Calculated properties

Within r2SCAN meta-GGA, the LaAgZn2 (110) surface (space group Fm-3m, no. 225) (4.8 Å film) is found to have a mean distance to the nearest neighbour of 2.818 Å, a distance between the film's outermost nuclei of 2.783 Å and a shortest distance between two atoms of 2.734 Å.
La2SeS3 (space group Pc, no. 7) was studied in GGA-PBEsol, where its energy of mixing from LaSe2 and LaS2 in the P21/c structure equals -5.706 meV/atom.
the Ti2Te (100) surface (space group C2/m, no. 12) (14.1 Å film) was studied in GGA-PBEsol, where its density of states within about 0.2 eV of the Fermi level equals 1.020 states/eV per atom.
Within MVS, Pb7Se6Te (space group C2/m, no. 12) is found to have a hole mass (harmonic mean over directions) of 0.135 m_e.
Within r2SCAN meta-GGA, the PdNiCu (110) surface (space group I4mm, no. 107) (3.7 Å film) is found to have a net moment of 0.4 μB per atom.
BaMn2Al9 (space group P6/mmm, no. 191) was studied in SevenNet-0 (machine-learned potential), where its shear modulus (Hill average) equals 23.62 GPa, its Young's modulus (Hill average) equals 64.31 GPa, its elastic constant C11 equals 117.3 GPa, its elastic constant C12 equals 83.15 GPa, its elastic constant C13 equals 54.54 GPa and its elastic constant C33 equals 92.93 GPa.
CaLa2Cu4Si4 (space group Immm) was studied in r2SCAN meta-GGA, where its lattice constant a equals 4.134 Å, its lattice constant b equals 4.243 Å and its lattice constant c equals 23.88 Å.
Within r2SCAN+SOC, a neutral sulfur-site vacancy (V_{S}) (next to 2 Mo and 1 Ta) in a sheet of TaMo2S6 (27-atom cell) is found to have a work function of 5.7 eV.
A neutral cobalt-site vacancy (V_{Co}) in Ta4CoP (space group P4/mcc, no. 124) (24-atom cell, from the pure elements) was studied in GGA-PBEsol, where its defect formation energy equals 3.3 eV.
Sr2IrO4 (space group I4/mmm, no. 139) was studied in r2SCAN meta-GGA, where its volume equals 14 Å³ per atom. Measurements on Sr2IrO4 (I41/acd) find a volume of 13.89 Å³/atom (diffraction).
Neutral lithium at an interstitial site (Li_{i}) in Pb7SSe4Te2 (space group C2/m, no. 12) (42-atom cell, from the pure elements) was studied in AM05 (remark: doubtful: it includes the strain energy of another functional's geometry), where its defect formation energy equals -0.5 eV.
Within GGA-PBEsol, a cadmium atom occupying an indium lattice site (Cd_{In}) (site 1 of 2) in Sc12In3Sn (space group P4/mmm, no. 123) (1 in 6) is found to have a density of states within about 0.4 eV of the Fermi level of 1.461 states/eV per atom.
Nb2CuZn3 (space group P63/mmc, no. 194) was studied in r2SCAN meta-GGA, where its density of states within about 0.4 eV of the Fermi level equals 0.806 states/eV per atom.
Al substituting for Si in Mg2SnSiN4 (space group I-4) (under -1.5% of biaxial strain in the (001) plane, 1 in 4) was studied in r2SCAN+D3(BJ)-ATM, where its net spin moment of the cell equals 1 μB and its largest spin moment on one atom equals 0.118 μB.
the ScZr4Ru5 (110) surface (space group P4/mmm, no. 123) (4.6 Å film) was studied in HSE06 hybrid DFT (remark: doubtful), where its density of states within about 0.2 eV of the Fermi level equals 0.604 states/eV per atom.
Within HSE06 hybrid DFT, the AuCu3 (110) surface (space group Pmmm, no. 47) (8.6 Å film) is found to have a work function of 4.8 eV.
CuInGa4O8 (space group F-43m, no. 216) was studied in OFR2, where its density of states within about 0.4 eV of the Fermi level equals 0.463 states/eV per atom, its spin polarisation near the Fermi level equals -14.08 % and its largest spin moment on one atom equals 0.100 μB.
Within r2SCAN meta-GGA, a neutral H interstitial in YCu6Ge2 (space group P4/mmm) (36-atom cell, from the pure elements) is found to have a defect formation energy of 0.2 eV.
the SrCaAg (001) surface (space group C2/m, no. 12) (14.5 Å film) was studied in GGA-PBEsol, where its density of states within about 0.2 eV of the Fermi level equals 0.807 states/eV per atom.
Within AM05, the Ti2ZnGe3 (010) surface (space group Amm2, no. 38) (7.3 Å film) (remark: doubtful: the cells may differ in a second way, such as a distortion that only some of them made, so their differences needn't come from the stated change) is found to have a work function of 3.4 eV.
Within GGA-PBEsol, CoPd2Cu3Sn2 (space group Pmmm, no. 47) is found to have a computed band gap of 0.0 eV.
Within GGA-PBEsol, Cd substituting for Ge in β-MoGe2 (space group I4/mmm) (10% Cd) is found to have a density of states within about 0.4 eV of the Fermi level of 0.394 states/eV per atom.
Within r2SCAN+D4, the CdZn4S4Se (100) surface (space group I-4m2, no. 119) (3.9 Å film) is found to have an electron affinity of 3.3 eV.
Within r2SCAN+rVV10, CdSn3Zn2O6 (space group Pm, no. 6) is found to have a computed widest gap near the Fermi level of 0.340 eV and a computed gap between filled and empty levels of 0.340 eV.
Within r2SCAN meta-GGA, Ta4NbMo2C7 (space group Cm, no. 8) is found to have a lattice constant a of 10.42 Å, a lattice constant b of 3.138 Å and a lattice constant c of 9.419 Å.
The (110) surface of Ru4PdSi5 (space group P4/mmm) (8.3 Å film) was studied in GGA-PBEsol, where its density of states within about 0.2 eV of the Fermi level equals 0.420 states/eV per atom.
Nb substituting for Zr in Zr2V3Mn (space group R-3m) (1 in 8) was studied in GGA-PBEsol, where its density of states within about 0.4 eV of the Fermi level equals 1.085 states/eV per atom.
A neutral oxygen interstitial (O_{i}) in SrH4O2I2 (space group C2/m, no. 12) (27-atom cell, from the pure elements) was studied in GGA-PBEsol, where its defect formation energy equals 0.3 eV.
Within HSE06 hybrid DFT, a cobalt atom occupying a nickel lattice site (Co_{Ni}) in NiAgAl2 (space group P4/mmm, no. 123) (1 in 8) (remark: doubtful) is found to have a density of states within about 0.4 eV of the Fermi level of 0.230 states/eV per atom.
Nb2Pt3S2Se8 (space group C2/m, no. 12) was studied in rev-vdW-DF2, where its density of states within about 0.4 eV of the Fermi level equals 0.366 states/eV per atom.
Within r2SCAN+SOC, the Pt4Sn (100) surface (space group I4/m, no. 87) (9.4 Å film) (remark: doubtful: it includes the strain energy of another functional's geometry) is found to have a surface energy of 1.5 J/m².
Within r2SCAN meta-GGA, an atomically thin sheet of UB2O6 is found to have an ionization potential of 8.3 eV.